Simulation summary

DFT-PBEsol gives Li2Al2SeS3 [C2] (remark: without LO-TO splitting) a highest zone-center phonon frequency of 430 cm-1. DFT-PBEsol gives SiGe [P-6m2] (remark: without LO-TO splitting) a highest zone-center phonon frequency of 477 cm-1. In the lab, Si0.5Ge0.5 (diamond-type random alloy, Fd-3m) shows a highest zone-centre phonon of 490 cm⁻¹ (film, 300 K, Raman scattering).